- GaFeN₂ in P4̄m2: DFT (PBEsol) electronic DOS in a window of about ±0.4 eV centered on the Fermi energy 0.637 states/eV per atom
- Ca₃Zn₂Ga₉ in C2/m, In substituting for Ga (In_Ga) (12-fold site), substitution level 1/18: hybrid DFT (HSE06) (remark: doubtful: it includes the strain energy of another functional's geometry) energy of substitution 0.0 eV
- Ga2In2B2AsSb5 in Pmm2: PET-OMAD-S (machine-learned potential) polycrystalline shear modulus in the Voigt-Reuss-Hill approximation 30.56 GPa, Hill Young's modulus E_H 78.41 GPa, Γ-point frequency of the computational cell's topmost phonon branch 518.5 cm^-1, energy relative to the composition-weighted average of Ga₂B₄AsSb₅ and Ga₂In₄AsSb₅ in their Pmm2 forms 42.89 meV per atom, Poisson's ratio (Voigt–Reuss–Hill average) 0.283, empirically estimated Vickers hardness 4.615 GPa
- Mo₃B₂ in P4/mbm, Pd substituting for Mo (Pd_Mo) (6-fold site), substitution level 1/18: PET-OMat-S (machine-learned potential) energy of substitution 1.7 eV
- MnRhTe in F-43m, (110) surface, 6.4 Å film: WC net spin moment 1.3 μ_B/atom
- Mg₂InN (112̄0) in P6₃/mmc, slab thickness = 8.0 Å: hybrid DFT (HSE06) (remark: doubtful) electronic DOS in a window of about ±0.2 eV centered on the Fermi energy 0.202 states/eV per atom
- Ag₄CuIn₃ in P3m1, neutral Ag vacancy defect (Vac_Ag) (site 3 of 4), 32-atom supercell, referenced to the pure elements: r2SCAN+D3(BJ)-ATM (remark: doubtful: it includes the strain energy of another functional's geometry) defect formation enthalpy ΔH_f 0.7 eV
- Pd₃AuBi₂Sb₆ in R3̄, neutral antisite Bi on the Au sublattice (Bi_Au), 48-atom host supercell: DFT (r2SCAN) electronic DOS in a window of about ±0.4 eV centered on the Fermi energy 0.399 states/eV per atom
- TiO₂-II in Pbcn, Mn substituting for Ti (Mn_Ti), substitution level 1/8: DFT (PBEsol) calculated widest gap in the density of states around E_F 1.437 eV, calculated E_LUMO − E_HOMO 1.437 eV [measured: TiO2 (Pbcn): band gap 3.18 eV (powder, nanostructure, valence-loss EELS and UV-VIS diffuse reflectance)]
- CaCoNi₂Ga₄ (112̄0) in R3̄m, slab thickness = 10.0 Å: r2SCAN+rVV10 electronic DOS in a window of about ±0.2 eV centered on the Fermi energy 0.729 states/eV per atom
- Au3CuIn in P21/c, (001) surface, 8.3 Å film: r2SCAN+SOC E_vac − E_F 4.6 eV
- Mg₆YAg₄ in P6̄m2, neutral Mg vacancy defect (Vac_Mg) (13-fold site), 33-atom supercell, referenced to the pure elements: DFT-LDA (remark: doubtful: it includes the strain energy of another functional's geometry) defect formation enthalpy ΔH_f 1.7 eV
- Sc6IrSb2 in P-62m, (10-10) surface, 6.6 Å film: r2SCAN+SOC (remark: doubtful: it includes the strain energy of another functional's geometry) surface energy 1.0 J/m^2
- Hf₅PtZn₄ in P4/mmm: SOGGA (remark: doubtful: it includes the strain energy of another functional's geometry) formation energy per atom -0.4 eV/atom
- Zr3Ti3CoS2 in P-62m: DFT-LDA electronic DOS in a window of about ±0.4 eV centered on the Fermi energy 0.808 states/eV per atom
- Hf₅Ru₄Zn in P4/mmm, neutral Zn vacancy defect (Vac_Zn), 40-atom supercell, referenced to the pure elements: PET-OMat-S (machine-learned potential) defect formation enthalpy ΔH_f 1.6 eV
- antifluorite K₂Po (111), slab thickness = 9.6 Å: DFT (r2SCAN) E_vac − E_CBM 1.5 eV
- InSiO₃ (112̄0) in P3̄1m, slab thickness = 4.8 Å: DFT (r2SCAN) ionization energy 7.4 eV
- CrRh7 in Fm-3m, neutral Rh-on-Cr antisite, 32-atom cell: DFT (PBEsol) average outward breathing displacement of the defect's nearest neighbours 0.021 Å, maximum change in position of a host atom 0.021 Å
- Y₂OS₂ (001) in P2₁/c, slab thickness = 10.1 Å: r2SCAN+rVV10 E_vac − E_CBM 3.4 eV
- ScMnNi4 in F-43m, Cu substituting for Ni, 1 in 16: DFT-LDA (remark: doubtful: it includes the strain energy of another functional's geometry) energy of substitution 0.3 eV
- InAlN2 in R3m, neutral N vacancy (next to 4 In), 32-atom cell: M05 (remark: doubtful: the moment doesn't fit the electron count, so bands are partly filled on this k-mesh) calculated widest gap in the density of states around E_F 1.602 eV, calculated E_LUMO − E_HOMO 0.000 eV, total magnetic moment per cell 0.750 Bohr magnetons, largest local magnetic moment (spin contribution) 0.068 Bohr magnetons [measured: Al0.5In0.5N (alloy, wurtzite, P63mc): optical gap 2.56 eV (film, sputtered on sapphire, degenerate n-type 10^20-10^21 cm-3, Burstein-Moss shifted)]
- LaAuInGa₂ (100) in Imm2, slab thickness = 4.3 Å: DFT (r2SCAN) electronic DOS in a window of about ±0.2 eV centered on the Fermi energy 0.464 states/eV per atom
- WPt₂Ni (100) in I4/mmm, slab thickness = 9.5 Å: hybrid DFT (HSE06) calculated E_g 0.0 eV